DFT results

According to r2SCAN, SnAg$_2$BeSe$_4$ [I$\bar{4}$] has a volume per atom of 24.5 A^3/atom. According to r2SCAN, ordered Sc<sub>2</sub>Te<sub>1.75</sub>Se<sub>1.25</sub> [#6] has a volume per atom of 24.6 A^3/atom. According to PET-OMat-S (machine-learned potential), AgRh3Ni4Pt [Cm] has a volume per atom of 13.3 A^3/atom. At the PET-OMat-S (machine-learned potential) level, Cr3CN [Cmcm] shows a volume per atom of 8.8 A^3/atom. At the r2SCAN level, Cs<sub>2</sub>Sb<sub>2</sub>Al<sub>2</sub>O<sub>7</sub> [#164] shows a volume per atom of 19.6 A^3/atom. At the HSE06+D3 level, Hf<sub>3</sub>Zr<sub>3</sub>S<sub>2</sub>Se<sub>10</sub> [#8] shows a volume per atom of 25.3 A^3/atom. At the PBEsol level, MgNi6P4 [P-6m2] shows a volume per atom of 11.7 A^3/atom. According to r²SCAN+rVV10, YCo<sub>2</sub>AlC [#63] has a volume per atom of 13.5 A^3/atom. According to r2SCAN, Ba<sub>3</sub>SrIr<sub>2</sub>O<sub>9</sub> [#164] has a volume per atom of 15.8 A^3/atom. At the EAM (force field) level, Ta<sub>3</sub>WMo [#12] shows a volume per atom of 17.0 A^3/atom. According to PBEsol, Li<sub>2</sub>SiTeSe<sub>2</sub> [#36] has a volume per atom of 24.6 A^3/atom. At the PET-OMAD-S (machine-learned potential) level, Ga<sub>2</sub>Al<sub>2</sub>B<sub>2</sub>As<sub>5</sub>P [#5] shows a volume per atom of 19.0 A^3/atom. According to PET-OMat-S+D3(BJ) (machine-learned potential), CsAgS<sub>3</sub> [#15] has a volume per atom of 27.1 A^3/atom. At the r2SCAN level, RbMg<sub>2</sub>Hg<sub>2</sub>As<sub>3</sub> [#47] shows a volume per atom of 26.5 A^3/atom. According to MEAM (force field), Pt<sub>5</sub>Cu [#12] has a volume per atom of 14.6 A^3/atom. According to r²SCAN+D3(BJ), NbSnS<sub>4</sub> [#12] has a volume per atom of 21.7 A^3/atom. At the r2SCAN level, LiScIrSb [#216] shows a volume per atom of 16.5 A^3/atom. According to HSE06+D3(BJ), HfTiS2Se2 [P2/m] has a volume per atom of 20.8 A^3/atom. At the r2SCAN level, Zn<sub>2</sub>CdO<sub>3</sub> [#36] shows a volume per atom of 13.2 A^3/atom. At the r2SCAN level, Y<sub>3</sub>AlN<sub>4</sub> [#221] shows a volume per atom of 13.5 A^3/atom. According to PBEsol, CuPt-ordered InGaSb2 [R3m] has a volume per atom of 31.6 A^3/atom. According to HSE06, Rb<sub>5</sub>H<sub>3</sub>Cl<sub>2</sub> [#12] has a volume per atom of 31.4 A^3/atom. At the MACE-MPA-0 (machine-learned potential) level, La<sub>2</sub>Pd<sub>2</sub>In [#127] shows a volume per atom of 25.3 A^3/atom. According to LDA, MgLaSn [#69] has a volume per atom of 27.3 A^3/atom. According to EAM (force field), TiAl<sub>2</sub> [#194] has a volume per atom of 16.2 A^3/atom. In experiments on TiAl2 (Cmmm), the volume is 16.09 Å³/atom (diffraction). At the PBEsol level, SrBi<sub>2</sub>ZrO<sub>6</sub> [#146] shows a volume per atom of 15.5 A^3/atom. According to EAM (force field), Co<sub>2</sub>PdPt [#2] has a volume per atom of 12.8 A^3/atom. According to r2SCAN, Cd<sub>2</sub>Zn<sub>2</sub>Hg<sub>2</sub>S<sub>5</sub>Te [#1] has a volume per atom of 24.9 A^3/atom. At the PBEsol level, Hf3Pd2Al3 [P-62m] shows a volume per atom of 18.0 A^3/atom. At the PBEsol level, Y<sub>4</sub>BSe<sub>3</sub> [#65] shows a volume per atom of 22.2 A^3/atom. At the r2SCAN level, Hf<sub>2</sub>ZrTiN<sub>4</sub> [#12] shows a volume per atom of 11.2 A^3/atom. At the PET-OMat-S (machine-learned potential) level, WCo<sub>5</sub>Pt<sub>6</sub> [#65] shows a volume per atom of 13.8 A^3/atom.